DFT results

crystal  symmetry  system  theory  remark  result  measured
ZnSbI  Cmcm  -  r²SCAN+rVV10  -  energy of formation -0.5 eV per atom  -
CsKRb2Mg4Bi4  I4mm  -  DFT (r2SCAN)  doubtful  static permittivity 13  -
Mg2LaBiO6  R-3  -  r²SCAN+rVV10  -  hole mass (harmonic mean over directions) 1.866 m_e  -
BaAu2InS4  I222  -  hybrid DFT (HSE06)  -  calculated band gap 0.0 eV  -
Mg2NF  I4_1/amd  -  LAK  -  volume 11 Å³ per atom  volume 11.00 Å³/atom (diffraction)
KAlS3  Cmc2_1  -  DFT (r2SCAN)  -  volume 25 Å³ per atom  -
VS  P-6m2  -  TM  -  density of states within about 0.4 eV of the Fermi level 0.709 states/eV per atom  -
CuGeP2  I-42d  -  PET-MAD-S 1.6 (machine-learned potential)  -  lowest optical phonon at the zone centre (negative if imaginary) 107.0 cm⁻¹  -
PbSnSTe  P2_1/m  -  GW (G0W0 from r²SCAN)  -  calculated band gap 0.8 eV  -
Fe2Si  P-3m1  -  DFT (PBEsol)  without LO-TO splitting  top optical phonon 373 cm⁻¹  -
Ga5PAs3Sb  R3m  -  hybrid DFT (HSE06)  -  energy of formation -0.4 eV per atom  -
WRu4Al3  I4/mmm  -0.75% uniaxial strain along [100]  DFT (r2SCAN)  -  lattice constant c 12.06 Å; density 10.20 g/cm³; mean distance to the nearest neighbour 2.587 Å; shortest distance from W to its first shell of neighbours 2.602 Å; longest distance from W to its first shell of neighbours 2.618 Å; mean transverse strain 0.206 %  -
CaZn2Ga2N4  Cm  -  DD-PBE0+SOC  -  calculated smallest direct gap 2.172 eV  -
YAgSn2S4  P2/m  -  hybrid DFT (HSE06)  -  energy of formation -0.9 eV per atom  -
Nb2C  Pnnm  -  MS1  -  density of states within about 0.2 eV of the Fermi level 0.412 states/eV per atom; energy relative to the P-3m1 structure -11.47 meV/atom  -
SiSe2  Ibam  at 6 GPa  optB86b-vdW  -  volume 22 Å³ per atom  -